DFT results

Sr-Ca-La-Ni compound SrCa$_{2}$LaNi in P4/mmm, no. 123, -2.25% biaxial strain parallel to (100) by r2SCAN → minimum optical phonon frequency ω$_{min}$ at the Γ point (imaginary modes negative) 48.24 cm^-1
strontium lithium silicide SrLiSi in P6$_{3}$/mmc, no. 194 by HISS → average volume per atom 25 Å³/atom
Mg3Zn2O5 in R-3m by PBEsol → elastic Debye temperature θ$_{D}$ 670.4 K
silver copper antimonide AgCuSb in F-43m, no. 216 by HSE06 → near-Fermi-level density of states (DOS, window half-width ≈ 0.2 eV) 0.286 states/eV per atom, avg. Fermi velocity v$_{F}$ 11.88 10⁵ m/s
Mg$_{4}$ZnS$_{3}$Se$_{2}$ in R3m, no. 160, +0.5% biaxial strain parallel to (0001) by LDA+U → E$_{strained}$ − E$_{unstrained}$ 0.359 meV atom⁻¹, mean biaxial stress (tension positive) 0.541 GPa
Ti5MoCN5 in P3m1 by PBEsol (remark: without LO-TO splitting) → maximum zone-center phonon frequency (no LO-TO splitting) 677 cm^-1
K$_{2}$Na$_{2}$Cd$_{4}$BiAs$_{3}$ in I4mm, no. 107 by r2SCAN → average volume per atom 27 Å³/atom
Cd$_{2}$SeTe in I-42d, no. 122 by LDA → computed smallest direct gap 0.568 eV
Sn2Ge4Se2Te3S in Cm by PBEsol → E$_{f}$ -0.2 eV per atom
Lu-Mn-Co compound Lu$_{2}$MnCo$_{2}$ in Immm, no. 71, in the Y$_{2}$MnCo$_{2}$ lattice by HISS (remark: doubtful: it relaxed to a cell whose proportions differ from the given one's by over 8%) → magnetic moment 1.4 μB per atom
rhombohedral BN, +1% biaxial strain parallel to (0001) by r2SCAN+rVV10 → E$_{strained}$ − E$_{unstrained}$ 5.851 meV atom⁻¹, mean biaxial stress (tension positive) 10.87 GPa
Sr$_{3}$Ca$_{3}$Pt$_{3}$Ag$_{2}$Au in C2, no. 5, +1.2% biaxial strain parallel to (100) by PBEsol → near-Fermi-level density of states (DOS, window half-width ≈ 0.4 eV) 0.409 states/eV per atom, E$_{strained}$ − E$_{unstrained}$ 2.276 meV atom⁻¹, mean biaxial stress (tension positive) 1.165 GPa
RbHS in Cmcm, no. 63, +1% biaxial strain parallel to (001) by PBEsol → average volume per atom 25 Å³/atom
SnZn$_{3}$SSe$_{3}$ in P3m1, no. 156 by HSE06 → computed bandgap 0.9 eV
RuRh2Pt in I-4m2 by HSE06 (remark: without LO-TO splitting) → maximum zone-center phonon frequency (no LO-TO splitting) 221 cm^-1
potassium aluminum sulfide KAlS$_{2}$ in Ama2, no. 40 by HSE06 → E$_{f}$ -1.4 eV per atom
RhCuGa2 in I-4m2 by HSE06 → near-Fermi-level density of states (DOS, window half-width ≈ 0.2 eV) 0.189 states/eV per atom, avg. Fermi velocity v$_{F}$ 9.848 10⁵ m/s, Hill shear modulus 53.43 GPa, polycrystalline Young's modulus (Hill) 144.0 GPa, C$_{11}$ 216.5 GPa, C$_{12}$ 190.3 GPa
D022 MoNi$_{3}$ in I4/mmm, no. 139 by HSE06 → average volume per atom 11 Å³/atom [expt.: MoNi3 (Pmmn): volume 11.90 Å³/atom (diffraction)]
hafnium zirconium tantalum silicide HfZrTa$_{2}$Si$_{2}$ in Fmm2, no. 42 by HSE06 → computed bandgap 0.0 eV
monoclinic BiSb3SSeTe4 in Cm by r2SCAN+D3(BJ) → conduction-band effective mass 0.16 m₀
In$_{2}$Ga$_{2}$PSb$_{3}$ in R3m, no. 160 by MACE-MPA-0 (machine-learned potential) → average volume per atom 30 Å³/atom
hafnium tantalum tungsten silicide Hf$_{4}$TaW$_{3}$Si$_{4}$ in I-42m, no. 121, -2.25% biaxial strain parallel to (001) by PBEsol → unit cell dimension a 5.175 Å, c-axis lattice parameter 14.51 Å, D$_{calc}$ 13.32 g/cm^3, average nearest-neighbor distance ⟨d$_{NN}$⟩ 2.634 Å, smallest first-neighbour distance of hafnium 2.677 Å, longest Hf–X distance (X = first-shell neighbor) 2.719 Å
indium phosphide InP in Cmc2$_{1}$, no. 36 by r2SCANh → computed bandgap 1.5 eV [expt.: InP (zincblende, F-43m): band gap 1.41 eV (0 K)]
barium silicide BaSi$_{2}$ in I4$_{1}$/amd, no. 141 by HSE06 → computed bandgap 0.0 eV [expt.: BaSi2 (orthorhombic, BaSi2 type, Pnma): band gap 1.3 eV (300 K, indirect; one of two listed values)]